Computed values

Task: estimate the r²SCAN result for YSc2AlN4 (Cm, monoclinic).
Answer: calculated energy gap 0.82 eV

Task: estimate the mTASK result for zircon-type lutetium orthovanadate (I4_1/amd, tetragonal) (-3% biaxial strain in the (001) plane).
Answer: calculated energy gap 4.05 eV
Measurements on unstrained LuVO4 (I41/amd) find a band gap of 3.87 eV (luminescence excitation spectra).

Task: estimate the GGA-PBEsol result for Al6MoO12 (R-3, rhombohedral).
Answer: calculated energy gap 2.45 eV

Q: What does GGA-PBEsol give for Cu5Pt7 (P3m1, trigonal)?
A: The calculated energy gap is 0.00 eV.

Q: What does HSE06@PBE give for magnesium telluride (F-43m, cubic) (+1% biaxial strain in the (110) plane, other dimensions held)?
A: The calculated energy gap is 3.11 eV.
Measurements on unstrained MgTe (F-43m) find a band gap of 3.6 eV.

Q: What does MS-B86bl give for ZrV2N (Cmmm)?
A: The calculated energy gap is 0.00 eV.

Task: estimate the SG4 result for La2Al2Pb3Ge (P3m1, trigonal) (-0.8% uniaxial strain along [11-20]).
Answer: calculated energy gap 0.00 eV

Task: estimate the r²SCAN result for MnFe5GeGa (Amm2, orthorhombic) (+1.5% uniaxial strain along [010]).
Answer: calculated energy gap 0.00 eV

Q: What does SOGGA11-X give for Cs2CaPb2Te4 (C2/m, monoclinic)?
A: The calculated energy gap is 2.72 eV.

Task: estimate the GGA-PBEsol result for Cd6S2Se3Te (Cm, monoclinic) (+1.6% biaxial strain in the (001) plane).
Answer: calculated energy gap 0.31 eV

Q: What does GGA-PBEsol give for plutonium (Fm-3m, cubic) (remark: not the ground state)?
A: The calculated energy gap is 0.00 eV.
Experiment gives Pu (γ, orthorhombic, Fddd) a band gap of 0 eV (metallic, no gap).

Task: estimate the mBJ result for CaBi2O6 (P-31m, trigonal) (-1% biaxial strain in the (10-10) plane).
Answer: calculated energy gap 2.64 eV

Task: estimate the r2SCANh result for ordered In0.2Ga0.2Al0.6Sb (Cm, monoclinic) (+0.8% biaxial strain in the (001) plane).
Answer: calculated energy gap 1.42 eV

Task: estimate the HSE12s result for phosphorus (R-3m, rhombohedral) (started as R-3m).
Answer: calculated energy gap 0.00 eV
Experiment gives P (black phosphorus) a band gap of 0.3 eV (multilayer).

Q: What does LDA give for Y3NiAl3Ge2 (P-62m, hexagonal)?
A: The calculated energy gap is 0.00 eV.

Q: What does HSE03 give for Al3MoC4 (R-3m, rhombohedral)?
A: The calculated energy gap is 0.00 eV.

Task: estimate the HSE result for ordered Sr0.5Ca0.5PbSe2 (Imma, orthorhombic).
Answer: calculated energy gap 2.50 eV

Q: What does r2SCAN+rVV10 give for Co3PtPd (R3m) (no spin)?
A: The calculated energy gap is 0.00 eV.

Task: estimate the WC result for rutile ruthenium dioxide.
Answer: calculated energy gap 0.00 eV
As measured, it has a band gap of 0 eV (rutile, metallic, no gap).

Q: What does SCAN give for La4PtSe3 (Cmmm, orthorhombic) (+1% uniaxial strain along [010])?
A: The calculated energy gap is 0.00 eV.

Task: estimate the HSE06+D3 result for C6Al2Cl10N2S4 (P-1, triclinic) (+1% uniaxial strain along [001]).
Answer: calculated energy gap 1.52 eV

Q: What does r²SCAN give for MgVF6 (C2/m, monoclinic) (C2/m order with 56% unlike pairs)?
A: The calculated energy gap is 0.70 eV.

Task: estimate the HSE result for PuGa (Pm-3m, cubic).
Answer: calculated energy gap 0.00 eV

Task: estimate the GGA-PBEsol result for Ruddlesden-Popper strontium orthotitanate (+1.5% shear strain between [110] and [001]).
Answer: calculated energy gap 2.00 eV
Experimentally, unstrained Sr2TiO4 (I4/mmm) has a band gap of 3.5 eV (powder, UV-Vis against BaSO4).